First-principles data

crystal & symmetry & case & observed & functional & remark & result \\
\hline
Y$_{4}$TeSe$_{2}$ & No. 166 & V$_\text{Y}^{×}$ center (6-fold site), supercell size: 28 atoms & - & DFT (r2SCAN) & - & average nearest-neighbor outward relaxation at the defect site -0.043 Å; max. displacement of host atoms 0.087 Å \\
K$_{2}$PdNiH$_{6}$ (potassium palladium nickel hydride) & No. 164 & K$_\text{i}^{×}$ center, supercell size: 30 atoms & - & DFT (PBEsol) & - & D(E) averaged from about 0.4 eV below to about 0.4 eV above E$_{F}$ 0.126 states/eV per atom \\
Y2Cr2CSi2 & C2/m & (100) surface, 4.3 Å film & - & hybrid DFT (HSE06) & - & D(E) averaged from about 0.2 eV below to about 0.2 eV above E$_{F}$ 0.298 states/eV per atom; spin polarisation near the Fermi level 31.82 %; largest on-site spin moment 3.105 μ_B \\
ZrNb3Ti2Ge4 & Amm2 & - & - & MS1 & doubtful: it includes the strain energy of another functional's geometry & E$_{f}$ -0.7 eV/atom \\
Cu$_{2}$CdSnTe$_{4}$ (copper cadmium tin telluride) & No. 121 & Se$_\text{Cd}$ center, 1/4 substitution & - & PET-OMAD-S (machine-learned potential) & - & substitution energy E$_{sub}$ 1.7 eV \\
Mg-La-Ag compound Mg$_{4}$La$_{5}$Ag & No. 123 & Ag$_\text{i}^{×}$ center, 40-atom supercell, elemental reference states & - & vdW-DF2 & doubtful: it includes the strain energy of another functional's geometry & defect formation energy 1.3 eV \\
Ga$_{2}$AlPAs$_{2}$ & No. 8 & Se$_\text{As}$ center, 1/10 substitution & - & PET-OMAD-S+D3(BJ) (machine-learned potential) & - & substitution energy E$_{sub}$ -0.4 eV \\
Sn2GeSi2 & P-1 & Pb substituting for Sn (next to 1 Ge, 2 Si and 1 Sn), 1 in 12 & - & optB88-vdW & - & D(E) averaged from about 0.4 eV below to about 0.4 eV above E$_{F}$ 0.094 states/eV per atom \\
SrSnO3 & Cmcm & - & SrSnO3 (Pnma): volume = 13.07 Å³/atom (diffraction) & DFT (r2SCAN) & - & V/N 13 A^3/atom \\
Ni-Al compound Ni$_{7}$Al & No. 139 & - & - & DFT (PBEsol) & - & net magnetization 0.3 μB/atom \\
NbW$_{3}$SSe$_{7}$ & No. 6 & V$_\text{Se}^{×}$ center (site 2 of 7), supercell size: 24 atoms & - & r2SCAN+rVV10 & - & average nearest-neighbor outward relaxation at the defect site -0.064 Å; max. displacement of host atoms 0.102 Å \\
Mg$_{4}$SiGe & No. 123 & - & - & r2SCAN0 & - & V/N 21 A^3/atom \\
Sc5Ge3 & Fmmm & neutral H interstitial, 32-atom cell, Ge-rich & - & hybrid DFT (HSE06) & doubtful: it includes the strain energy of another functional's geometry & defect formation energy -1.0 eV \\
BaB$_{2}$HfO$_{6}$ & No. 148 & Bi$_\text{Hf}$ center, 1/4 substitution & - & DFT (r2SCAN) & - & total spin magnetic moment of the cell 0.999 μ_B; largest on-site spin moment 0.188 μ_B \\
Ta-Pt-Cu compound TaPt$_{14}$Cu & No. 123 & - & - & hybrid DFT (HSE06) & - & elastic constant C$_{33}$ 353.7 GPa; elastic constant C$_{44}$ 67.70 GPa; Voigt-Reuss-Hill Poisson ratio ν$_{VRH}$ 0.374 \\
V-Ru-Rh-Zn compound VRuRhZn & No. 216 & (110)-oriented surface, 8.4 Å thick & - & HISS+SOC & - & calculated VBM–CBM gap 0.0 eV \\
Pd-Cu compound PdCu$_{4}$ & No. 84 & Li$_\text{Cu}$ center (site 2 of 4), 1/32 substitution & - & DFT (r2SCAN) & - & unit-cell edge length a 5.815 Å; cell length c 7.252 Å; average nearest-neighbor distance at the 12-coordinate dopant site 2.611 Å; ΔV$_{atom}$/V$_{atom}$ -0.029 % \\
L12 Pt$_{3}$Sn (111) & - & 6.9 Å thick & - & mTASK & - & work function Φ 4.8 eV \\
NbW4S10 & Cm & sheet, 2 layers & - & HSE12s & - & work function Φ 6.0 eV \\
RbCoF3 & P4/mmm & Fe substituting for Co, 1 in 6 & - & PBEsol+DMFT & - & highest long-lived on-site d-electron moment in the paramagnetic (PM) phase 3.893 μ_B; largest instantaneous d-electron local moment 3.906 μ_B \\
Nb$_{5}$Te$_{4}$ (niobium telluride) & No. 87 & N$_\text{Te}$ center, 1/12 substitution & - & DFT (PBEsol) & - & substitution energy E$_{sub}$ 0.4 eV \\
Rh2NiSn & Fm-3m & (110) surface, 4.3 Å film & - & DFT (r2SCAN) & doubtful & work function Φ 4.6 eV \\
Sn$_{3}$Ge$_{5}$Se$_{2}$Te$_{6}$ & No. 8 & V$_\text{Se}^{×}$ center (next to 3 Ge and 3 Sn), 48-atom supercell, elemental reference states & - & hybrid DFT (HSE06) & doubtful: it includes the strain energy of another functional's geometry & defect formation energy 2.3 eV \\
γ-TaNO & - & Re$_\text{Ta}$ center (next to 3 N and 3 O), 1/12 substitution & - & DFT (PBEsol) & doubtful: it relaxed to a cell whose proportions differ from the given one's by over 8% & substitution energy E$_{sub}$ 5.1 eV \\